How well do first-principles methods describe cubic KOsO3?

Lattice constant a
- calculated, r²SCAN: 3.882 Å
- lab: 3.896 Å (300 K, synchrotron single-crystal X-ray diffraction)